Crystal & Symmetry & Case & Functional & Remark & Result & observed \\
\hline
TaAl5 & R-3c & - & DFT (PBEsol) & - & lattice constant a 5.009 Å; lattice constant c 26.45 Å; density 5.476 g/cm³; mean distance to the nearest neighbour 2.736 Å; shortest distance from Ta to its first shell of neighbours 2.748 Å; longest distance from Ta to its first shell of neighbours 2.893 Å & - \\
LuO$_{7}$Si$_{2}$Y & No. 12 & -1% biaxial strain in the (100) plane & HSE06@PBE & - & calculated band gap 6.73 eV & - \\
PdZnPb8 & C222 & +2.4% biaxial strain in the (010) plane & DFT (PBEsol) & - & longest distance from Pb to its first shell of neighbours 3.052 Å; strain normal to the (010) plane -2.993 % & - \\
Sb$_{2}$Te$_{3}$ & No. 166 & - & DFT-LDA & - & elastic constant C44 48.99 GPa & - \\
ordered P$_{2}$S$_{1.5}$Se$_{1.5}$ & No. 8 & +1.2% biaxial strain in the (001) plane & PBE+D3(BJ) & - & lattice constant a 12.95 Å; lattice constant b 3.522 Å; lattice constant c 8.854 Å; density 3.760 g/cm³; mean distance to the nearest neighbour 2.314 Å; shortest distance from Se to its first shell of neighbours 2.318 Å & - \\
Fe3Co & Cmmm & - & TPSS & - & density of states within about 0.2 eV of the Fermi level 0.864 states/eV per atom; mean Fermi velocity 3.392 10⁵ m/s; spin polarisation near the Fermi level 4.21 %; largest spin moment on one atom 2.342 μB & - \\
CrCsP$_{2}$Se$_{7}$ & No. 5 & - & HSEsol & - & largest spin moment on one atom 3.159 μB & - \\
CaCdSn2 & P4/mmm & +2.4% biaxial strain in the (001) plane, other dimensions held & PET-OMat-S (machine-learned potential) & without LO-TO splitting & top optical phonon 173 cm⁻¹ & - \\
Co$_{4}$LuY & No. 216 & -1% uniaxial strain along [110] & DFT (PBE) & - & net moment 0.62 μB per atom & - \\
KMnP & No. 129 & at 2 GPa & DFT (PBE) & not the ground state & volume 23.1 Å³ per atom & KMnP (P4/nmm) at ambient pressure: volume = 22.77 Å³/atom (diffraction) \\
B$_{2}$C$_{6}$Cs & No. 38 & -0.8% uniaxial strain along [010] & DFT (PBE) & - & calculated band gap 0.00 eV & - \\
Ca$_{2}$F$_{8}$GeSn & No. 99 & on the lattice of Sr2SnGeF8 & MS2 & - & hole mass (harmonic mean over directions) 3.662 m_e & - \\